Simulation summary

formula & symmetry & method & result & measured \\
\hline
InSmBa$_2$Te$_5$ & Cmc2$_1$ & DFT (r2SCAN) & lattice constant a 4.591 Å; lattice constant b 20.568 Å; lattice constant c 14.329 Å & a = 4.535, b = 20.151, c = 14.086 Å (153 K, diffraction, on the paper's own axes) \\
D022 Ni$_3$V & - & revPBE & lattice constant a 3.551 Å; lattice constant c 7.254 Å & a = 3.542, c = 7.173 Å (D022) \\
CsNO3 & P31 & hybrid DFT (HSE06) & lattice constant a 11.075 Å; lattice constant c 7.841 Å & a = 10.902, c = 7.74 Å (diffraction) \\
InCsTe$_2$ & C2/c & optB88-vdW & lattice constant a 12.461 Å; lattice constant b 12.461 Å; lattice constant c 18.278 Å; cell angle β 99.74 degrees & - \\
Cr$_{23}$C$_6$ & Fm-3m & r2SCAN+rVV10 & lattice constant a 10.620 Å & a = 10.638 Å (cubic) \\
defect chalcopyrite In$_2$HgTe$_4$ & I-4 & SCAN & lattice constant a 6.301 Å; lattice constant c 12.515 Å & a = 6.186, c = 12.37 Å (defect chalcopyrite, 298 K, structure assignment marked uncertain) \\
orthorhombic bismuth niobate & - & DFT (PBEsol) & lattice constant a 5.694 Å; lattice constant b 11.661 Å; lattice constant c 4.991 Å & a = 5.683, b = 11.717, c = 4.985 Å (diffraction, on the paper's own axes) \\
Mo$_{10}$Ag$_6$O$_{33}$ & P-1 & r2SCAN+rVV10 & lattice constant a 7.500 Å; lattice constant b 8.068 Å; lattice constant c 11.198 Å; cell angle α 83.72 degrees; cell angle β 77.23 degrees; cell angle γ 74.56 degrees & - \\